## intermetallic Sc₄Ag₃Zn in P4/mmm
r²SCAN results
magnetization M: 0.00 μB per atom

## In₂Se₃ (indium selenide) in P3̄m1
r²SCAN results
clamped-ion permittivity ε∞ computed with the r2SCAN functional: 8.85
experiment: In2Se3 (phase not stated): electronic permittivity = 9.53

## Y3SnSe2 in C2/m
RPBE results
E_ads(N) from RPBE: -0.05 eV

## chalcopyrite AgGaSe2 in I-42d, gap: HSE06, wavelength: 589, thickness: 500
r2SCAN with independent particles and HSE06's gap, at long wavelengths results
independent-particle refractive index in the long-wavelength limit: 2.68
independent-particle birefringence Δn in the long-wavelength limit: 0.037
experiment: refractive index = 2.57 (chalcopyrite), size of the birefringence = 0.033 (single crystal, negative uniaxial)

## intermetallic MnFeCo₁₄ in Cmmm
r²SCAN results
ρ_calc: 8.70 g/cm3
E_hull (compound itself excluded from the hull): 2 meV atom⁻¹
crystal binding energy relative to isolated atoms: 4.69 eV/atom
N(EF): 0.83 per eV per atom

## Cu₃PSe₂S₂ in Pmn2₁, carriers: electrons
HSE results
HSE06 electron effective mass along the lightest direction without SOC: 0.43 m_e
HSE06 electron effective mass along the heaviest direction without SOC: 1.13 m_e
assured m*_DOS,e (HSE06, no SOC): 0.27 m_e
conduction-band complexity factor from non-SOC HSE06: 1.8
assured electron Fermi-surface complexity factor Nv*K* from non-SOC HSE06: 0.90
minimum vertical CB1–CB2 splitting near the conduction band edge (HSE06, no SOC): 0.06 eV

## Sr(SH)Br in P63mc
r2SCAN+rVV10 results
magnetization M: 0.00 μB per atom

## Cu₂InAlTe₄ (copper indium aluminum telluride) in I4̄
DD-r2SCANH with spin-orbit coupling results
difference between the lowest direct and fundamental band gaps (E_dir − Eg) in DD-r2SCANH: 0.00 eV

## La₂ScSi₂ (lanthanum scandium silicide) in P4/mbm
r²SCAN results
compression modulus: 71 GPa

## GaAs (gallium arsenide)
r²SCAN results
modulus of rigidity: 48 GPa
Young's modulus: 117 GPa
experiment: shear modulus = 46.6 GPa, Young's modulus = 120 GPa (zincblende)

## Sr₂CaO₃ (strontium calcium oxide) in Fddd
HSE results
calculated band gap: 4.89 eV

## Pd5AlP in P4/mmm, (112) surface
r²SCAN results
r²SCAN adsorption energy of H: -0.72 eV
r²SCAN adsorption energy of S: -1.477 eV
difference in adsorption energies (H minus S) at the r²SCAN level: 0.76 eV

## K₂GeAs₂ (001) surface in Ibam
HSE06, as a correction to r2SCAN+rVV10 results
remark: from the mean of two faces 0.7 eV apart
IP (HSE06): 4.15 eV
EA (HSE06): 2.55 eV

## intermetallic V₃Mo₁₃ in Amm2
r²SCAN results
r²SCAN adsorption energy of H: -0.91 eV
r2SCAN-calculated adsorption energy E_ads for OH: -1.718 eV
atomic hydrogen adsorption energy minus OH adsorption energy from the r²SCAN meta-GGA: 0.81 eV

## intermetallic Mn₄Al₃ in C2/m
r²SCAN results
root mean square Fermi velocity: 2.56 10⁵ m/s
a-axis plasma energy ħω_p: 2.44 eV
ħω_p,b: 3.72 eV
plasma energy along the c direction: 2.90 eV

## Sr3SnO5 in I4/mcm
HSE results
calculated band gap: 2.69 eV

## intermetallic Pu₂Cu₇ in R3̄m
r²SCAN results
formation energy: -0.08 eV/atom

## Ag₅GeO₄ in P2₁/c
HSE results
calculated band gap: 1.69 eV

## Bi₂OS₂ in P4/nmm
vdW-DF3-opt2 results
formation energy: -0.77 eV/atom

## Ho₃FeB₇ (holmium iron boride) in Cmcm
r²SCAN results
remark: 4f moments left out; the magnetic order is undecided
magnetization M: 0.05 μB per atom

## Ni₂PtSi₄ (nickel platinum silicide) in R3̄m
r²SCAN results
calculated band gap: 0.00 eV

## Hg27PS26 in F-43m
HSEsol results
average volume per atom: 25.0 A^3/atom

## corundum-type Ta₂Mg₄O₉ (0001) surface
the study of adsorption in HSE06 (starting from r2SCAN's structures) results
E_ads of CO (HSE06): -0.30 eV
E_ads of H₂O (HSE06): -0.87 eV
ΔEad(CO) − ΔEad(H₂O) from hybrid DFT (HSE06): 0.58 eV

## Ba₃Bi₂O₈ (barium bismuth oxide) in R3̄m
DD-r2SCANH with spin-orbit coupling results
calculated band gap: 3.93 eV

## Ir₃Se₈ (iridium selenide) in R3̄
r2SCAN+rVV10 results
magnetization M: 0.00 μB per atom

## K₁₆Na₁₆ZrO₄₈Te₁₅ in P3
r²SCAN results
formation energy: -1.65 eV/atom

## Cu₁₆Mg₇TiO₃₂ (copper magnesium titanium oxide) in C2
r2SCAN+U results
average volume per atom: 11.2 A^3/atom

## PbPtBr₆ (lead platinum bromide) in C2/c
G₀W₀@r2SCAN (with r2SCAN's spin-orbit coupling added) results
calculated minimum direct band gap (G0W0+SOC): 2.84 eV
calculated ΔEg (direct minus fundamental, SOC-corrected G0W0): 0.00 eV

## σ-OsNb₂
r²SCAN results
formation energy: -0.30 eV/atom

## Co3Fe4(PO4)6 in P-1
r2SCAN+U results
surface oxygen vacancy formation energy: 4.39 eV

## Al₄CdP₄Se in R3m
HSE results
calculated minimum direct band gap: 3.13 eV
calculated SOC-corrected band gap: 2.14 eV

## FeGaAl in P4/nmm
r²SCAN results
root mean square Fermi velocity: 3.74 10⁵ m/s
a-axis plasma energy ħω_p: 0.91 eV
ħω_p,b: 0.91 eV
plasma energy along the c direction: 0.84 eV